DFT results

[PET-OMat-S (machine-learned potential)] disodium molybdate [Cmcm, orthorhombic], at the lattice parameters of Na2CrO4 (remark: without LO-TO splitting): highest phonon wavenumber at q = 0 (without LO–TO splitting) = 857 cm-1 [experiment: unstrained Na2MoO4 (cubic spinel, Fd-3m): highest zone-centre phonon 888 cm⁻¹ (powder, 300 K, Raman spectroscopy)]